First-principles data

compound & space group & case & measured & theory & remark & calculated band gap [eV] \\
\hline
NbO$_{4}$Ti & Pca2$_{1}$, No. 29 & -3.6% (100) biaxial strain & - & DFT-PBEsol & - & 0.00 \\
ScZr$_{3}$ & Pm$\bar{3}$m, No. 221 & applied [110]–[001] shear of +1.12% & - & vdW-DF-cx & - & 0.00 \\
epsilon-indium monoselenide & - & - & band gap = 1.31 eV (4 K, near-band-edge photoluminescence peak) & HSE06@PBE & - & 0.89 \\
InN$_{3}$ScY & P3m1, No. 156 & - & - & PBE0 & - & 2.97 \\
ordered Hf$_{0.5}$Zr$_{0.5}$O$_{2}$ & P$\bar{4}$m2, No. 115 & - & - & WC & - & 4.21 \\
NaOSbSe & R3m, No. 160 & - & - & r²SCAN+D4 & - & 1.56 \\
Ga$_{2}$GeMgN$_{4}$ & Pmm2, No. 25 & -2% (001) biaxial strain & - & HSE06@PBE & - & 2.36 \\
PtSe$_{6}$SnW & P3m1, No. 156 & P = 0.5 GPa & - & DFT-PBEsol & - & 0.00 \\
AuGaSSe & - & free-standing 2D crystal & - & PBE+D4 & - & 0.00 \\
GeS (germanium monosulfide) & - & free-standing 2D crystal, isotropic in-plane strain of +1.5% & - & HSE06@PBE & doubtful: the step to a band edge, which was taken from another method's bands, may not hold here & 2.63 \\
AlGaPSb & R3m, No. 160 & - & - & B3LYP & - & 1.38 \\
GeO$_{8}$Si$_{2}$Sn & Immm, No. 71 & - & - & DFT-HSE06 & - & 4.53 \\
Sb2S3 & - & sheet, +0.8% biaxial strain in its plane & - & HSE06@PBE & - & 1.89 \\
C$_{4}$CdN$_{4}$S$_{4}$Zn & I$\bar{4}$, No. 82 & -1.2% [001] uniaxial strain & - & HSE06@PBE & - & 4.77 \\
WNI & - & sheet & - & DFT (LDA) & - & 0.00 \\
HfNb$_{2}$O$_{6}$ & C222, No. 21 & - & - & DFT-PBE & - & 0.00 \\
SSeW & Cm, No. 8 & - & SSeW (P3m1): optical gap = 1.84 eV (film, 1 layer, photoluminescence band centre) & vdW-DF-cx & - & 0.90 \\
CdMg$_{3}$O$_{6}$Zn$_{2}$ & P3m1, No. 156 & -2% (0001) biaxial strain & - & DFT-PBE & - & 0.79 \\
dolomite-type B$_{2}$BaO$_{6}$Sn & - & - & - & DFT-PBEsol & - & 3.84 \\
PtS$_{4}$Ta & P2/m, No. 10 & P = 1 GPa & - & rSCAN & - & 0.00 \\
MoS$_{3}$Ti & P2$_{1}$/m, No. 11 & -2.25% (001) biaxial strain & - & rSCAN & - & 0.00 \\
AsNbPTa & Imm2, No. 44 & +1.5% [100] uniaxial strain & - & DFT-PBEsol & - & 0.00 \\
HfMoO5 & Pmn21 & at 2 GPa & - & HSE06@PBE & - & 2.39 \\
AlB$_{3}$P$_{4}$ & C2/m, No. 12 & - & - & LAK & - & 0.00 \\